Computed values

Compound  Symmetry  Case  Method  Remark  Result  measured
Y3O  P6322  -  r²SCAN  -  net moment 0.0 μB/atom  -
double perovskite Sr2SmSbO6  -  neutral O vacancy (V_{O}), O-rich  r²SCAN  -  defect formation energy 4.8 eV  -
stetindite (CeSiO4)  -  -  r²SCAN  -  calculated least direct gap 1.87 eV  -
cubic CuGa3Te5  P213  -  r²SCAN+rVV10  -  net moment 0.0 μB/atom  -
rhombohedral MgGa3Ru4(BO3)8  R-3  -  r²SCAN  -  net moment 0.1 μB/atom  -
triclinic Ca16La7BeSb8O48  P1  -  r²SCANh  the magnetic order is undecided  largest atomic moment 0.68 μB; magnetisation 0.01 T  -
monoclinic Mg20PdZr9O40  C2/m  -  r²SCAN  -  density 3.81 g/cm³; energy above competing phases 109 meV/atom; cohesive energy 5.96 eV/atom  -
triclinic Tl2Mg12Zn12Te13Se13  P1  (1-10) slab  r²SCAN  may be polar  surface energy 0.5 J/m2  -
triclinic FrRb11(OCN)11(SCN)  P1  -  r²SCANh  -  volume 19 Å³/atom  -
6H-BN  P63mc  (11-20) slab  r²SCAN+rVV10  -  surface energy 3.1 J/m2  -
trigonal Cs3Ba5Pt4Zn3C12P  P3m1  no spin  r²SCAN+rVV10  -  energy of formation -0.4 eV/atom  -
hexagonal Ca2CuGa2As3  P-6m2  -  r²SCAN+rVV10  -  volume 22 Å³/atom  -
W2N3  P63/mcm  -  r²SCAN  -  net moment 0.0 μB/atom  -
trigonal Ga2Ge2AsTe  P-3m1  -  r²SCAN+rVV10  -  volume 25 Å³/atom  -
orthorhombic SrCu2ZnSe3  Pnma  -  r²SCAN  -  volume 22 Å³/atom  -
Hg3Cd4O6(OH)Cl  C2/m  -  r²SCAN+rVV10  -  density 8.20 g/cm³; energy above competing phases 26 meV/atom; cohesive energy 2.92 eV/atom  -
orthorhombic NiRu  Pmmn  neutral Ni vacancy (V_{Ni})  r²SCAN  -  change of the net moment by a vacancy 1.12 μB  -
orthorhombic Ba3Co4Al17  Cmmm  -  r²SCAN  -  net moment 0.0 μB/atom  -
Lu3Pd4  R-3  (11-20) surface  r²SCAN+rVV10  -  work function 4.0 eV  -
trigonal PdTe3  P-3m1  (02-21) slab  r²SCAN+rVV10  -  work function 5.1 eV  -
triclinic CdIn10GeTe13Se5  P1  -  r²SCAN+rVV10  -  energy of formation -0.4 eV/atom  -
rhombohedral SrSn2As2  R-3m  -  r²SCAN  -  shear modulus 33 GPa; Young's modulus 79 GPa  -
hexagonal Zr6CoAl2  P-62m  -  r²SCAN  -  bulk modulus 109 GPa  -
Co3Cu  R-3m  -  r²SCAN  -  shear modulus 90 GPa; Young's modulus 234 GPa  -
La2Rh3Al  R-3m  -  r²SCAN  -  volume 19 Å³/atom  -
ScIn2GaO6  R3  (10-14) surface  r²SCAN  -  surface energy 1.5 J/m2  -
full-Heusler Rh2TiSn  -  (221) slab  r²SCAN  -  surface energy 1.4 J/m2  -
Na3In2AlTe6  I-42d  -  HSE06  -  calculated least direct gap 2.38 eV; calculated band gap with spin-orbit coupling 2.18 eV  -
CdBeTe2  Pca21  Sb on Te's site  the study of a defect (r²SCAN+rVV10, along one configuration coordinate)  -  defect's Huang-Rhys factor 7.5; room-temperature width of the acceptor's emission band 0.26 eV  -
TiTa4N5  R-3m  -  r²SCAN  -  energy of formation -1.5 eV/atom  -
chalcopyrite CdSnP2  I-42d  -  HSE06  -  calculated least direct gap 1.20 eV; calculated band gap with spin-orbit coupling 1.19 eV  band gap 1.17 eV
orthorhombic Zr2AuGa  Amm2  -  r²SCAN  -  net moment 0.0 μB/atom  -